{"compound": "Hf4S7Se", "space_group": "P3m1", "system": "-0.75% equibiaxial strain in (0001)", "method": "PBE+D3(BJ)", "εzz (z normal to the (0001) plane) [%]": 0.287}
{"compound": "BiCuS2", "space_group": "R-3m", "experiment": "BiCuS2 (Pnma): formation enthalpy -138.2 kJ/mol (298 K, EMF)", "method": "SevenNet-0 (machine-learned potential)", "ΔEf [eV/atom]": -0.16}
{"compound": "Al2YLaO6", "space_group": "R32", "method": "SevenNet-0 (machine-learned potential)", "ΔEf [eV/atom]": -3.32}
{"compound": "TaNbSi2", "space_group": "P4/mmm", "method": "LDA", "DOS near EF (about ±0.2 eV) [states/eV per atom]": 0.663, "mean carrier speed at the Fermi energy [10⁵ m/s]": 5.493}
{"compound": "Nb", "space_group": "Im-3m", "experiment": "volume 17.98 Å³/atom (diffraction)", "method": "PBEsol", "volume [Å³/atom]": 17.5}
{"compound": "CuAgCeGe2", "space_group": "I-4m2", "system": "+0.5% equibiaxial strain in (001)", "method": "PBE", "εzz (z normal to the (001) plane) [%]": -0.485}
{"compound": "Tl2Te5", "space_group": "I4/m", "method": "PET-OMAD-S (machine-learned potential)", "ΔEf [eV/atom]": -0.03}
{"compound": "TiHfN2F2", "space_group": "P-4m2", "method": "TPSS", "ΔEf [eV/atom]": -2.10}
{"compound": "marcasite-type ruthenium diarsenide", "space_group": "Pnnm", "system": "uniaxial [010] strain of +0.75%", "method": "SevenNet-l3i5 (machine-learned potential)", "remark": "without LO-TO splitting", "highest-frequency Γ mode without LO–TO splitting [cm⁻¹]": 293}
{"compound": "ScAgCs2Cl6", "space_group": "Fm-3m", "method": "PBEsol", "remark": "without LO-TO splitting", "highest-frequency Γ mode without LO–TO splitting [cm⁻¹]": 296}
{"compound": "TiWO5", "space_group": "Pmn21", "method": "PBE", "lattice parameter along the a axis [angstrom]": 3.802, "b lattice parameter [angstrom]": 3.939, "c lattice constant [angstrom]": 12.66, "theoretical density [g/cm³]": 5.462, "average nearest-neighbor distance ⟨dNN⟩ [angstrom]": 1.807}
{"compound": "Sn9Ni3Tb2", "space_group": "Cmcm", "method": "PBE", "ΔEf [eV/atom]": -0.19}
{"compound": "ScInO3", "space_group": "P3m1", "method": "PBEsol", "remark": "without LO-TO splitting", "highest-frequency Γ mode without LO–TO splitting [cm⁻¹]": 560}
{"compound": "CrFeO3", "space_group": "R32", "method": "PBE", "maximum spin magnetic moment on a single atom [μB]": 3.655}
{"compound": "AlGa2BAs4", "space_group": "Pm", "system": "uniaxial [100] strain of -0.75%", "method": "MACE-MPA-0 (machine-learned potential)", "E_strained − E_unstrained [meV per atom]": 0.262, "uniaxial stress σ (positive in tension) [GPa]": -0.533}
{"compound": "Au2ClBr", "space_group": "P3m1", "method": "optB88-vdW", "lowest q = 0 optical phonon frequency ν_opt (minus sign if imaginary) [cm⁻¹]": -42.65}
{"compound": "Mo2W2STe7", "space_group": "Pm", "system": "uniaxial [100] strain of -2%", "method": "r2SCAN", "remark": "doubtful", "conduction-band effective mass [m_0]": 0.50}
{"compound": "alpha-diselenium dibromide", "system": "+1.6% equibiaxial strain in (010)", "method": "HSE06@PBE", "computed band gap [eV]": 1.65}
{"compound": "wurtzite silicon carbide", "system": "starting prototype: wurtzite", "experiment": "band gap 3.3 eV (2H)", "method": "HSE06@PBE", "computed band gap [eV]": 3.20}
{"compound": "NbVN2", "space_group": "P3m1", "method": "MACE-MPA-0 (machine-learned potential)", "remark": "doubtful: it relaxed to a cell whose proportions differ from the given one's by over 8%", "modulus of rigidity (Hill average) [GPa]": 36.82, "aggregate Young's modulus Y (VRH) [GPa]": 103.3, "elastic stiffness coefficient c11 [GPa]": 243.9, "elastic stiffness coefficient c12 [GPa]": 178.9, "elastic stiffness coefficient c13 [GPa]": 139.5, "elastic stiffness coefficient c33 [GPa]": 209.7}
{"compound": "GaSr6N5", "space_group": "P63/mcm", "system": "+1% equibiaxial strain in (0001)", "method": "PBEsol", "εzz (z normal to the (0001) plane) [%]": -0.431}
{"compound": "Mo2Se3Te", "space_group": "P3m1", "system": "+1.2% equibiaxial strain in (0001)", "experiment": "Mo2Se3Te (alloy, P63/mmc): optical gap 1.42 eV (1 layer, photoluminescence peak)", "method": "HSE06@PBE", "computed band gap [eV]": 0.98}
{"compound": "Al5InAg3Fe", "space_group": "P3m1", "method": "PBE", "volume [Å³/atom]": 17.7}
{"compound": "ZrTiO4", "space_group": "I-4m2", "system": "+3% uniaxial strain along [001], other dimensions held", "experiment": "unstrained ZrTiO4 (alloy, Pbcn): band gap 3.65 eV (diffuse reflectance at room temperature)", "method": "HSEsol", "computed band gap [eV]": 3.59}
{"compound": "ZrTi2O6", "space_group": "Immm", "method": "r2SCAN", "volume [Å³/atom]": 9.8}
{"compound": "Bi2PbTe4", "system": "two-dimensional crystal", "method": "LAK", "ΔEf [eV/atom]": -0.24}
{"compound": "Al5Eu2Ba2", "space_group": "P63/mmc", "method": "PBE+U", "ΔEf [eV/atom]": -0.25}
{"compound": "BaSrMn2O6", "space_group": "P-6m2", "system": "no spin", "method": "SCAN", "remark": "doubtful: it includes the strain energy of another functional's geometry", "E − EFM (FM-initialized reference) [meV per Mn atom]": 1579}
{"compound": "Ni2CoSi6", "space_group": "Immm", "system": "pressurized to 5 GPa", "method": "PBEsol", "DOS near EF (about ±0.2 eV) [states/eV per atom]": 0.132}
{"compound": "Mn2Na2PAs", "space_group": "P4mm", "method": "PBE", "magnetic moment [Bohr magnetons per atom]": 0.00}
{"compound": "W2CrCN2", "space_group": "Amm2", "method": "PBEsol", "theoretical density [g/cm³]": 13.45, "average nearest-neighbor distance ⟨dNN⟩ [angstrom]": 2.122, "lattice parameter along the a axis [angstrom]": 2.770, "b lattice parameter [angstrom]": 2.820, "c lattice constant [angstrom]": 14.53, "mean distance d_avg of the 6 nearest atoms from the Cr site [angstrom]": 2.104}
{"compound": "MgCdS2", "space_group": "P3m1", "method": "RPBE", "volume [Å³/atom]": 25.4}